Computed values

formula & symmetry & theory & remark & result & measured \\
\hline
CuMoO4-III & P-1 & r2SCAN meta-GGA & - & V/N 11.1 Å^3/atom & volume 11.13 Å³/atom (diffraction) \\
Ca2Ti3O8 & C2/m & r2SCAN+rVV10 & - & E_form -3.46 eV per atom & - \\
Au₃Ba₂ & Cmcm, #63 & r2SCAN meta-GGA & - & net spin moment 0.00 μB per atom & - \\
Ca3SbBO3 & P63/mmc & DD-r2SCANH with spin-orbit coupling & - & DD-r2SCANH minimum direct gap minus fundamental gap 0.41 eV & - \\
Os₄TaSc₃ & Im3̄m, #229 & r2SCAN meta-GGA & - & calculated density 13.81 g/cm^3; energy relative to competing phases 26 meV/atom; cohesive energy 7.06 eV per atom; DOS at the Fermi level 0.59 per eV per atom & - \\
HgGaAlSe4 & I-4 & r2SCAN+rVV10 & - & κ_L along a at room temperature (BTE, r2SCAN) 2.15 W m⁻¹ K⁻¹; r2SCAN lattice thermal conductivity κ_L in the b direction at room temperature from the phonon Boltzmann equation 2.15 W m⁻¹ K⁻¹; r2SCAN BTE lattice thermal conductivity along c at room temperature 2.10 W m⁻¹ K⁻¹; MFP below which phonons contribute 50% of κ_lat at room temperature (r²SCAN, BTE) 78.6 nm; r2SCAN-BTE orientationally averaged lattice thermal conductivity at room temperature in the isotopically pure limit 2.16 W m⁻¹ K⁻¹; four-phonon contribution to the total scattering rate of heat-carrying phonons at room temperature (BTE, r2SCAN) 15.0 % & - \\
Al₄GaSb₅ & Imm2, #44 & G0W0 from r2SCAN (with r2SCAN's spin-orbit coupling added) & - & computed minimum direct band gap (G0W0+SOC) 1.80 eV; lowest direct bandgap relative to the fundamental bandgap (one-shot GW with spin-orbit interaction) 0.23 eV & - \\
La₈Ge₅Te & I4̄, #82 & r2SCAN meta-GGA & the magnetic order is undecided & maximum on-site magnetic moment 0.09 Bohr magnetons; magnetisation μ_0M 0.04 T; absolute spin polarisation at the Fermi level 31 %; ferromagnetic stabilization energy relative to the lowest competing magnetic order 1 meV per magnetic atom & - \\
Cd₄TeS₃ & I4̄2m, #121 & a fit to the RPA's screening (on r2SCAN's bands) & - & inverse range of the dielectric screening 1.20 Å⁻¹ & - \\
Bi₂BaO₄ & C2/m, #12 & Boltzmann equation in the hybrid HSE06+D3 & relaxed again to a c axis 12% shorter than its try's & HSE06 Boltzmann-transport lattice thermal conductivity anisotropy (highest/lowest direction) at room temperature 4.84; relative weight of the Wigner coherence term in κ_lat at room temperature (BTE with the HSE06 hybrid functional) 12.21 %; mean relative phonon linewidth at room temperature (BTE, HSE06) 3.50 %; lowest principal lattice thermal conductivity (LTC) at room temperature from an HSE06 phonon BTE calculation 1.14 W m⁻¹ K⁻¹; average lattice thermal conductivity at room temperature (HSE06) 2.74 W m⁻¹ K⁻¹ & - \\
Pd₂AsSe & P6̄m2, #187 & r2SCAN+rVV10 & - & bulk elastic modulus 132 GPa & - \\
Mo₆TlO₁₇ & P3̄m1, #164 & r2SCAN meta-GGA & - & E_form -2.06 eV per atom & - \\
In₂ZnCu₂S₅ & Cm, #8 & r2SCAN+rVV10 & - & V/N 20.6 Å^3/atom & - \\
PbSb2O6 & P-31m & an optimally tuned hybrid with spin-orbit coupling & - & computed VBM–CBM gap 3.87 eV & band gap 3.54 eV (powder, UV-vis diffuse reflectance) \\
CoVAs & Pnma, #62 & r2SCAN meta-GGA & - & V/N 12.9 Å^3/atom & - \\
rock salt PbPo & - & HSE06 with spin-orbit coupling & - & HSE06 energy gap without minus with spin-orbit interaction 0.65 eV & - \\